DFT-LDA predicts that Ni₃CoSi₈ [P4/mmm, no. 123] has an enthalpy of formation of -0.5 eV/atom.
DFT (PBE) predicts that Cd₃SSe₂ [P3̄m1, no. 164] has an enthalpy of formation of -0.5 eV/atom.
DFT (PBEsol) predicts that ZnGa2Se4 [Ama2] has an enthalpy of formation of -0.6 eV/atom.
rSCAN predicts that IrTiO₄ [Pmmm, no. 47] (remark: doubtful: it includes the strain energy of another functional's geometry) has an enthalpy of formation of -2.1 eV/atom.
PET-MAD-S 1.6 (machine-learned potential) predicts that gamma-Si₃N₄ has an enthalpy of formation of -1.1 eV/atom. When it is measured, the formation enthalpy is -776 kJ/mol (powder, oxide melt drop solution calorimetry).
SevenNet-0 (machine-learned potential) predicts that NiRuSi₄ [P4/mmm, no. 123] has an enthalpy of formation of -0.4 eV/atom.
DFT (PBE) predicts that Re₂NbMo [C2/m, no. 12] (remark: doubtful: it includes the strain energy of another functional's geometry) has an enthalpy of formation of 0.0 eV/atom.
MACE-MPA-0 (machine-learned potential) gives TaNb3N4 [R-3m] an enthalpy of formation of -0.9 eV/atom.
DFT (PBE) gives VAgK₂S₄ [Fddd, no. 70] an enthalpy of formation of -1.0 eV/atom.
r2SCAN meta-GGA predicts that ordered Ge₀.₈₁₂₅Si₀.₁₈₇₅ [P3m1, no. 156] (remark: doubtful: it includes the strain energy of another functional's geometry) has an enthalpy of formation of 0.0 eV/atom.
DFT-LDA gives ordered MoS₁.₅Se₀.₅ [P3m1, no. 156] an enthalpy of formation of -1.1 eV/atom.
DFT (PBE) predicts that SnAg₂Au [Pmm2, no. 25] (remark: doubtful: it includes the strain energy of another functional's geometry) has an enthalpy of formation of 0.1 eV/atom.